Simulation summary

Ru2PtNi (P4mm), (110) surface, 3.8 Å film / PBEsol / vacuum work function: 5.28 eV
BiSbSeTe2 (R3m) / PBE+D3(BJ) / atomic volume: 30.7 Å^3/atom
Al2AsP (P3m1), (11-20) surface, 5.9 Å film / LDA (remark: doubtful: it includes the strain energy of another functional's geometry) / surface energy γ: 0.97 J m-2
ZrTiN2 (P4/mmm) / LDA / lattice parameter a: 3.090 Å / unit-cell edge length c: 4.365 Å / ρ_calc: 6.659 g cm⁻³ / mean nearest-neighbour distance: 2.183 Å / minimum atomic pair distance r_min: 2.183 Å
Hf2GeSiO8 (Imm2) / HSE06 / calculated band-gap energy: 4.21 eV
TaMoS4 (Cm), sheet, 1 layer / MACE-MPA-0 (machine-learned potential) (remark: doubtful: it includes the strain energy of another functional's geometry) / formation energy per atom: -0.95 eV atom⁻¹
GaTlSeTe (P-6m2) / PBE+D3(BJ) / lattice parameter a: 4.136 Å / unit-cell edge length c: 16.30 Å
AuK3Ge4 (Pmmn), (1 0 0) facet, 13.1 Å thin film / PBEsol / electron affinity χ: 2.49 eV
ordered Ga0.2Al0.8P (Imm2), (1 0 0) facet, 3.9 Å thin film / LDA (remark: doubtful: it includes the strain energy of another functional's geometry) / surface energy γ: 0.89 J m-2
Bi2La (Cmce), (1 1 0) facet, 4.6 Å thin film / vdW-DF-cx (remark: doubtful) / vacuum work function: 3.92 eV
SnGe3 (P3m1), P substituting for Sn, 11.1% P / PBE / average DOS within approximately ±0.4 eV of the Fermi level: 0.163 states/eV per atom
Al2NP (Pmn2_1) / PBEsol / K0: 119 GPa
MoTaTe4 (P-6m2), Te_Mo^{0} center, supercell size: 24 atoms, reference: pure elements / rev-vdW-DF2 / defect formation enthalpy ΔHf: 3.57 eV
ordered Ge0.5Sn0.5O2 (Cmmm), (0 1 0) facet, 6.6 Å thin film / rev-vdW-DF2 / ionization potential (IP): 7.88 eV
CdKSb (P4/nmm), (1 0 0) facet, 11.9 Å thin film / PBEsol / mean nearest-neighbour distance: 3.078 Å / distance between the top and bottom atomic planes of the slab: 9.813 Å / minimum atomic pair distance r_min: 2.784 Å
CdMg3Te4 (Pm) / HSE06 / calculated band-gap energy: 2.72 eV [observed: CdMg3Te4 (alloy, F-43m): band gap = 2.8 eV (film)]